Ba4Sb3AsO14 in C2/m, no. 12
functional: r²SCAN+D3(BJ)
mean electronic relative permittivity: 4.094
long-wavelength refractive index (mean over directions): 2.023

WNbS2Se2 in Cm, no. 8
functional: HSE06
calculated band gap: 0.00 eV

Sr4As in Pm-3m, no. 221
functional: LDA
formation energy: -0.47 eV/atom

Hf3SnO8 in Immm, no. 71
functional: PBEsol
remark: doubtful: two programs disagree under PBEsol
static dielectric constant: 23.8
measured: Hf3SnO8 (alloy, Pbcn): static permittivity = 13 (dielectric measurement)